DFT results

rhombohedral LaGaO₃ (No. 167), (0001) plane strained biaxially by +3.6%, remaining dimensions unchanged; PBEsol; static dielectric constant: 54 [expt.: unstrained LaGaO3 (distorted perovskite, Pnma): static permittivity = 25]
chalcopyrite CuBS₂; PBEsol; volume: 14 Å³ per atom
intermetallic Mg₂RuAl (No. 194); MACE-MPA-0 (machine-learned potential); formation energy: -0.2 eV per atom
intermetallic Ta₂WIr (No. 225); HSE06; bulk modulus: 283 GPa
intermetallic La₃Pb₂Ga (No. 164); mBEEF; volume: 31 Å³ per atom
VPt3 (Pm-3m), -1% uniaxial strain along [111]; HSE06 (remark: doubtful); net magnetic moment: 0.3 μB per atom [expt.: unstrained VPt3 (Pm-3m): saturation moment per atom = 0.025 μB (4.2 K, high-field magnetization to 150 kOe)]
intermetallic Nb₂Al₃ (No. 43); r2SCAN; volume: 16 Å³ per atom
ordered Cs₁.₅Na₁.₅P (No. 166); r2SCAN (remark: doubtful); mean electronic relative permittivity: 6.223; long-wavelength refractive index (mean over directions): 2.495
MgBe₃O₄ (magnesium beryllium oxide) (No. 186); mBEEF; mean electron effective mass: 0.52 electron masses
intermetallic TiCuAl₃ (No. 107); HSE06; volume: 15 Å³ per atom
zinc-blende AlP (No. 216), (111) plane strained biaxially by +1.5%; HSE06+BSE; refractive index at 589 nm with excitons: 3.164 [expt.: unstrained AlP (F-43m): refractive index = 3.03 (near the band gap wavelength)]
intermetallic Rh₃Pt₃Au₂Zn₄ (No. 139); r2SCAN; volume: 14 Å³ per atom
HfTiSi (hafnium titanium silicide) (No. 139); PBEsol+DMFT; largest lasting moment of a d shell in the paramagnet: 0.284 μB; largest instantaneous moment of a d shell: 1.654 μB; mass enhancement of the quasiparticles: 1.223
ordered Mg₀.₂₅Cd₀.₇₅S (No. 215), (001) plane strained biaxially by -0.8%; HSE06; lowest optical phonon at the zone centre (negative if imaginary): 57.77 cm⁻¹
Zn2PtAg (P4/mmm); rev-vdW-DF2; computed band gap: 0.0 eV
MgNiO₂ (magnesium nickel oxide) (No. 141); r²SCAN+SOC (remark: not the ground state); largest spin moment on one atom: 1.679 μB; largest orbital moment on one atom, in size: 0.083 μB
Ta3W2Ti (P4/mmm); HSE06; computed band gap: 0.0 eV
AgTlO2 (C2/m); BLYP; density of states within about 0.4 eV of the Fermi level: 0.298 states/eV per atom
V₂AuC (vanadium gold carbide) (No. 166); HSE06; computed band gap: 0.0 eV
intermetallic ZnPd₅Al₄ (No. 123); LDA; density of states within about 0.2 eV of the Fermi level: 0.323 states/eV per atom
Pb3Zn2Se5 (R3m); rVV10 (remark: without LO-TO splitting); highest zone-center phonon frequency: 225 cm⁻¹
IrAsTe (No. 29); PBEsol; mean electron effective mass: 0.65 electron masses
TeSe₂ (No. 5); RPA@r²SCAN; formation energy: 0.0 eV per atom
In₂Ga₃AlP₆ (indium gallium aluminum phosphide) (No. 115); HSE06; computed smallest direct gap: 2.068 eV; hole mass (harmonic mean over directions): 0.258 m_e